Simulation summary

Formula  Symmetry  Case  Functional  Cell volume per atom [Å3/atom]  experiment
yttrium nickel borocarbide (YNi$_{2}$B$_{2}$C)  I4/mmm  -1% equibiaxial strain in (001)  vdW-DF-cx  11  -
Ga$_{4}$NAs$_{2}$Sb  Pmm2  -  PET-OMAD-S (machine-learned potential)  21  -
L10 PtCo  -  -  SevenNet-0 (machine-learned potential)  14  volume = 13.34 Å³/atom (diffraction)
ZnMgTe$_{2}$  R3m  -  PET-MAD-S 1.6 (machine-learned potential)  31  -
hexagonal zinc monoselenide  -  +0.8% uniaxial deformation along [0001]  MACE-MPA-0 (machine-learned potential)  24  unstrained ZnSe (P63mc): volume = 22.39 Å³/atom (diffraction)
B2 ZnAu  Pm$\bar{3}$m  -  LDA  15  volume = 16.23 Å³/atom (diffraction)
Ga$_{2}$CuLiSe$_{4}$  I$\bar{4}$  -  r2SCAN  22  -
PbZn$_{2}$O$_{4}$  Fd$\bar{3}$m  -  SevenNet-0+D3(BJ) (machine-learned potential)  13  -
Sn$_{2}$Au$_{3}$Pd$_{3}$  Pmm2  -  PET-OMat-S (machine-learned potential)  18  -
tantalum(III) nitride (TaN)  P6$_{3}$mc  -  PET-OMat-S (machine-learned potential)  13  TaN (P6/mmm): volume = 11.31 Å³/atom (diffraction)
Zn$_{6}$CdSe$_{3}$Te$_{4}$  R3m  +1% equibiaxial strain in (0001)  PET-MAD-S 1.6 (machine-learned potential)  27  -
TaLaMg$_{2}$O$_{6}$  R$\bar{3}$  -  PBEsol  13  -
Ta$_{2}$Te$_{5}$  I4/mmm  -  PBE  50  -
MoNi  P$\bar{6}$m2  -  r2SCAN+rVV10  13  -
SnSiO$_{4}$  Pc  -1% equibiaxial strain in (001)  r2SCAN  15  -
Mn$_{3}$Na$_{2}$Te$_{3}$O$_{16}$  C2  -  PBE+U  12  -
GaAlNSb  Pmm2  -  PBE+D3  19  -
Cd$_{5}$Pd$_{5}$Sr$_{2}$  P$\bar{6}$m2  -  PET-OMat-S (machine-learned potential)  22  -
Pd$_{3}$PtSiGe$_{3}$  Pm  +1% equibiaxial strain in (001)  PET-MAD-S 1.6 (machine-learned potential)  16  -
HgY  Pm$\bar{3}$m  -  PBEsol  25  volume = 24.92 Å³/atom (diffraction)
Ti$_{3}$ZrO$_{8}$  P3m1  -  PBE+U  27  -
HgLiP  F$\bar{4}$3m  +3% equibiaxial strain in (111)  PBE  20  -
polar orthorhombic zirconium(IV) oxide  -  -  PBEsol  11  volume = 11.28 Å³/atom (diffraction)
Ga$_{8}$SrBa  C2/m  -1% uniaxial deformation along [100]  PBE  23  -